Simulation summary

We ran DFT (r2SCAN) on TaO₅As (C2, No. 5) and found that its hydrostatic piezoelectric charge coefficient is 15.9 pC/N, its minimum principal strain per unit electric field along the polar axis is -6.9 pC/N, its max. piezoelectric shear coefficient d_shear is 27.7 pC/N and its largest squared coupling factor of the thickness-shear mode is 18.0 %.
We ran hybrid DFT (HSE06) on Ta₂O₃Cl₃ (Cmmm, No. 65) and found that its energy relative to competing phases is 36 meV atom⁻¹.
We ran DFT-PBEsol on Ra4Pt5Cd (C2/m) and found that its shear modulus G is 25 GPa and its Young's modulus E is 67 GPa.
We ran hybrid DFT (HSE06) on BaSe2 (C2/c) and found that its calculated minimum vertical gap between the valence and conduction bands is 1.68 eV.
When ZrSe₂ (zirconium diselenide) (R3̄m, No. 166) is calculated with DFT (r2SCAN), the r2SCAN electronic dielectric constant is 9.75.
We ran r²SCAN+rVV10 on CaCl2-type calcium bromide (Pnnm, No. 58) and found that its atomic volume is 32 Å3/atom. As measured, it has a volume of 32.74 Å³/atom (diffraction).
We ran DFT (r2SCAN) on Mo₃InTe₃ (P6₃/m, No. 176) and found that its mass density is 7.10 g/cc, its energy relative to competing phases is -4 meV atom⁻¹ and its crystal binding energy relative to isolated atoms is 4.02 eV per atom.
We ran DFT (r2SCAN) on a Pt₆TaHf₂(103) slab (P4/mmm, No. 123) and found that its specific surface energy is 2.4 J/m2.
We ran DFT (r2SCAN) on Ga₃ZnGeP₅ (C222₁, No. 20) and found that its atomic volume is 20 Å3/atom.
When SnAl₂O₅ (C2/c, No. 15) is calculated with DFT (r2SCAN), the mass density is 5.25 g/cc, the energy relative to competing phases is 62 meV atom⁻¹ and the crystal binding energy relative to isolated atoms is 5.77 eV per atom.
We ran r²SCAN+rVV10 on ordered In₁.₂Ga₀.₈Te₅ (C2/m, No. 12) and found that its bulk modulus is 20 GPa.
When HfPtO₄ (P2/m, No. 10) is calculated with DFT (r2SCAN), the total magnetic moment per atom is 0.0 Bohr magnetons per atom.